Calculated properties

TaInPb2O6 in P4/mmm by GGA-PBEsol → mean atomic volume 14 Å^3/atom
GaInTe2 in I4/mcm, -1.5% [100] uniaxial strain by Hartree-Fock+SOC → mean atomic volume 38 Å^3/atom
Bi2Te2S in C2/m by DFT-LDA → mean atomic volume 30 Å^3/atom [observed: Bi2Te2S (R-3m): volume 32.29 Å³/atom (diffraction)]
TlBiF6 in R-3 by GGA-PBEsol (remark: doubtful) → mean atomic volume 19 Å^3/atom
AlCo5 in Amm2 by GAM → mean atomic volume 11 Å^3/atom
Zn2HgCdSe3Te in P1 by PBE0 → mean atomic volume 27 Å^3/atom
Pt2Co in Immm by PET-OMat-S (machine-learned potential) → mean atomic volume 14 Å^3/atom
SnGeSi6 in Pmm2, P = 3 GPa by GFN1-xTB (tight binding) → mean atomic volume 23 Å^3/atom
HfNbCu2Si4 in P4mm by PET-OMAD-S (machine-learned potential) → mean atomic volume 14 Å^3/atom
GaBNAs in P3m1 by HISS → mean atomic volume 12 Å^3/atom
GaZn2Y in Amm2 by r²SCAN → mean atomic volume 18 Å^3/atom
In2Al2N2PAs in Cm by HSE → mean atomic volume 18 Å^3/atom
TlHgCl in P4/nmm by r²SCAN → mean atomic volume 30 Å^3/atom
PdZr2Si2 in P4/mbm by r²SCAN → mean atomic volume 17 Å^3/atom
AgZr2Sc2 in I4/mmm by BEEF-vdW → mean atomic volume 22 Å^3/atom
Al2Zn2MgBa in P-3m1 by MACE-MPA-0 (machine-learned potential) → mean atomic volume 23 Å^3/atom
SnSi3 in Cm, +1.5% (001) biaxial strain by GFN1-xTB (tight binding) → mean atomic volume 24 Å^3/atom
Sr2CsO6I in R-3 by r²SCAN+D4 → mean atomic volume 18 Å^3/atom
Sc2N in I4_1/amd by r²SCAN → mean atomic volume 16 Å^3/atom
NiPdSi in P4/nmm by DFT-LDA → mean atomic volume 12 Å^3/atom
Ti2MoAl in P4/mmm by SCAN+rVV10 → mean atomic volume 16 Å^3/atom
GaIn2AsSb2 in P3m1 by PBE0-1/3+SOC → mean atomic volume 30 Å^3/atom
Ga4Al2N4SbP in Cm by PET-OMat-S (machine-learned potential) → mean atomic volume 15 Å^3/atom
CuInSSe in I212121, -1.5% uniaxial strain along [001] by r²SCAN → mean atomic volume 23 Å^3/atom
Hg2Cd2SeS2Te in Pm by PET-MAD-S 1.6 (machine-learned potential) → mean atomic volume 29 Å^3/atom
CaSc2ZrO6 in R-3 by MACE-MPA-0 (machine-learned potential) → mean atomic volume 14 Å^3/atom
ZrSSe in Pnma by SevenNet-l3i5 (machine-learned potential) → mean atomic volume 22 Å^3/atom
Sn2Pd3Ca2 in R3m by OFR2 → mean atomic volume 21 Å^3/atom
Ir2Nb in I4/mmm by BLYP → mean atomic volume 17 Å^3/atom
WRu2Ir in Cmcm by HSEsol → mean atomic volume 14 Å^3/atom
Mg2GaBiO6 in R3, -4.5% biaxial strain in the (10-10) plane by GGA-PBEsol → mean atomic volume 10 Å^3/atom
Sn3Ge8Pb in P3m1, -0.75% (11-20) biaxial strain by r²SCAN+rVV10 → mean atomic volume 27 Å^3/atom